the Ni-Al compound NiAl7 (P-6m2) ((0001) plane strained biaxially by +1.5%) was studied in DFT-PBE, where its electronic DOS in a window of about ±0.2 eV centered on the Fermi energy equals 0.385 states/eV per atom.
the manganese cobalt nitride Mn2Co2N (Cmmm) was studied in DFT (LDA), where its electronic DOS in a window of about ±0.2 eV centered on the Fermi energy equals 0.792 states/eV per atom, its degree of spin polarisation around EF equals 33.25 % and its maximum site-projected spin moment equals 1.956 Bohr magnetons.
Within DFT-PBEsol, AuCu3-type ScIn3 ((001) plane strained biaxially by +1%) is found to have an electronic DOS in a window of about ±0.2 eV centered on the Fermi energy of 0.492 states/eV per atom, a mean magnitude of the group velocity on the Fermi surface of 5.971 10⁵ m/s, a ΔE vs. the undeformed cell of 1.450 meV per atom and a half-trace of the in-plane stress tensor (compression negative) of 1.217 GPa.
Within DFT (LDA), the ruthenium silicide RuSi2 (Fm-3m) (at the lattice parameters of NiSi2) is found to have an electronic DOS in a window of about ±0.2 eV centered on the Fermi energy of 0.609 states/eV per atom and a mean magnitude of the group velocity on the Fermi surface of 6.350 10⁵ m/s.
Within DFT-PBEsol, the chromium germanide Cr3Ge (Pm-3n) (-3% [110] uniaxial strain) is found to have an electronic DOS in a window of about ±0.2 eV centered on the Fermi energy of 0.734 states/eV per atom, a ΔE vs. the undeformed cell of 12.42 meV per atom and a uniaxial stress σ (positive in tension) of -11.59 GPa.
Within PBE+D3(BJ), ScTaP2Cl2 (P2/m) is found to have an electronic DOS in a window of about ±0.2 eV centered on the Fermi energy of 0.309 states/eV per atom.
Ni2GeSi (Pmc2_1) (under biaxial strain of +2.4% in the (001) plane, other dimensions fixed) was studied in DFT-PBE, where its electronic DOS in a window of about ±0.2 eV centered on the Fermi energy equals 0.313 states/eV per atom.
VZrCN (R3m) was studied in DFT-PBE, where its electronic DOS in a window of about ±0.2 eV centered on the Fermi energy equals 0.464 states/eV per atom and its mean magnitude of the group velocity on the Fermi surface equals 3.875 10⁵ m/s.
Within optB88-vdW, the calcium gallium nitride Ca3GaN3 (P4/mmm) is found to have an electronic DOS in a window of about ±0.2 eV centered on the Fermi energy of 0.233 states/eV per atom.
the manganese gallium silicide Mn2GaSi (Pmn2_1) (nonmagnetic calculation) was studied in DFT-PBEsol, where its electronic DOS in a window of about ±0.2 eV centered on the Fermi energy equals 1.441 states/eV per atom.
Within DFT-PBEsol, Pt2GeSi (P2_1/m) is found to have an electronic DOS in a window of about ±0.2 eV centered on the Fermi energy of 0.240 states/eV per atom.
Co (Fm-3m) was studied in TPSS, where its electronic DOS in a window of about ±0.2 eV centered on the Fermi energy equals 1.102 states/eV per atom, its mean magnitude of the group velocity on the Fermi surface equals 3.949 10⁵ m/s, its degree of spin polarisation around EF equals -73.17 % and its maximum site-projected spin moment equals 1.673 Bohr magnetons. Experimentally, Co (cubic close-packed (fcc), nanocrystalline, Fm-3m) has an ordered moment of 1.8 μB (film, 21.6 nm, for Co, 300 K, SQUID magnetometry).
the gallium aluminum antimonide GaAlSb2 (C2/m) ((001) plane strained biaxially by -2%) was studied in SCAN (remark: doubtful: the k-mesh, or the interpolation on it, may be too coarse), where its electronic DOS in a window of about ±0.2 eV centered on the Fermi energy equals 0.342 states/eV per atom and its mean magnitude of the group velocity on the Fermi surface equals 10.02 10⁵ m/s.
CsCl-type CoFe (-3% strain along [110], no Poisson relaxation) was studied in RPBE, where its electronic DOS in a window of about ±0.2 eV centered on the Fermi energy equals 0.627 states/eV per atom, its mean magnitude of the group velocity on the Fermi surface equals 3.807 10⁵ m/s, its degree of spin polarisation around EF equals -53.38 %, its maximum site-projected spin moment equals 2.850 Bohr magnetons, its ΔE vs. the undeformed cell equals 11.83 meV per atom and its uniaxial stress σ (positive in tension) equals -10.27 GPa. When unstrained CoFe (Pm-3m) is measured, the ordered moment is 2.8 μB (for Fe, ordered alloy, approximate, neutron diffraction and magnetization).
the hafnium platinum selenide HfPtSe4 (C2/m) ((100) plane strained biaxially by -2.4%) was studied in DFT (LDA), where its electronic DOS in a window of about ±0.2 eV centered on the Fermi energy equals 0.220 states/eV per atom, its ΔE vs. the undeformed cell equals 9.304 meV per atom and its half-trace of the in-plane stress tensor (compression negative) equals -2.763 GPa.
Within DFT-PBEsol, TiTaVSi6 (P2) is found to have an electronic DOS in a window of about ±0.2 eV centered on the Fermi energy of 0.293 states/eV per atom.
the vanadium oxide VO (Pm-3m) was studied in DFT-r2SCAN, where its electronic DOS in a window of about ±0.2 eV centered on the Fermi energy equals 0.555 states/eV per atom, its arithmetic mean of the Voigt and Reuss shear moduli equals 167.7 GPa, its Young's modulus E in the Hill approximation equals 419.8 GPa, its elastic modulus C11 equals 613.8 GPa, its elastic modulus C12 equals 115.5 GPa and its elastic modulus C44 equals 128.1 GPa.
Within DFT-PBE, the Ni-Fe compound NiFe (Pm-3m) (at 7.5 gigapascals) is found to have an electronic DOS in a window of about ±0.2 eV centered on the Fermi energy of 1.525 states/eV per atom, a degree of spin polarisation around EF of -81.20 % and a maximum site-projected spin moment of 2.725 Bohr magnetons. In experiments on Fe0.5Ni0.5 (alloy, Fm-3m) at ambient pressure, the ordered moment is 2.6 μB (for Fe, neutron diffraction and magnetometry).
the gold vanadium oxide Au4VO4 (I-42m) (+1% [001] uniaxial strain) was studied in DFT-PBEsol, where its electronic DOS in a window of about ±0.2 eV centered on the Fermi energy equals 0.360 states/eV per atom, its ΔE vs. the undeformed cell equals 0.205 meV per atom and its uniaxial stress σ (positive in tension) equals 0.532 GPa.
In4NPAs2 (P-42m) (at 0.5 gigapascals) was studied in DFT-r2SCAN (remark: doubtful), where its electronic DOS in a window of about ±0.2 eV centered on the Fermi energy equals 0.037 states/eV per atom.
Si4C3Ge (P3m1) was studied in DFT-r2SCAN, where its electronic DOS in a window of about ±0.2 eV centered on the Fermi energy equals 0.183 states/eV per atom.
NaCuAlS3 (Imm2) was studied in PBE+D4, where its electronic DOS in a window of about ±0.2 eV centered on the Fermi energy equals 0.326 states/eV per atom.
the Ir-Rh-Co compound IrRhCo2 (P3m1) was studied in revPBE (remark: doubtful: the average over energy may be far from the value at the Fermi level itself, and can even change the other way), where its electronic DOS in a window of about ±0.2 eV centered on the Fermi energy equals 1.046 states/eV per atom.
WTaSSe3 (P3m1) was studied in rev-vdW-DF2, where its electronic DOS in a window of about ±0.2 eV centered on the Fermi energy equals 0.477 states/eV per atom.